Task: estimate the PBEsol result for Cu2O (space group Pn-3m) (+4.5% shear strain between [001] and [110]).
Answer: energy relative to the unstrained cell 0.326 meV/atom

Experiment gives NaNbS2 (P63/mmc) a volume of 17.81 Å³/atom (diffraction).
Q: What does PET-OMat-S (machine-learned potential) give for NaNbS2 (space group P6_3/mmc)?
A: The volume is 18.2 Å³ per atom.

When InPd (Pm-3m) is measured, the formation enthalpy is -122.8 kJ/mol (powder, 320 K, liquid-tin solution calorimetry).
Q: What does r2SCAN give for B2 InPd (remark: doubtful: it includes the strain energy of another functional's geometry)?
A: The formation energy is -0.57 eV per atom.

Q: What does PBEsol give for Co2Fe4NiPt (space group Amm2) (-3.6% uniaxial strain along [100])?
A: The longest distance from Co to its first shell of neighbours is 2.899 Å and the mean transverse strain is 1.227 %.

Q: What does PBE give for B6P (space group R-3m) (at 1.5 GPa)?
A: The static dielectric constant is 7.8.

Experimentally, AlN (F-43m) has a static permittivity of 8.07 (film, from the ellipsometric dielectric function).
Task: estimate the RPBE+D4 result for zinc-blende AlN.
Answer: static dielectric constant 8.3

Q: What does PET-MAD-S 1.6 (machine-learned potential) give for RbBr2Cl (space group P4/mmm)?
A: The elastic constant C11 is 17.90 GPa, the elastic constant C12 is 9.96 GPa, the elastic constant C13 is 0.85 GPa, the elastic constant C33 is 52.13 GPa and the elastic constant C44 is -1.70 GPa.

Task: estimate the PET-OMat-S (machine-learned potential) result for Hf3TiN4 (space group C2/m) (-0.75% biaxial strain in the (010) plane).
Answer: volume 11.1 Å³ per atom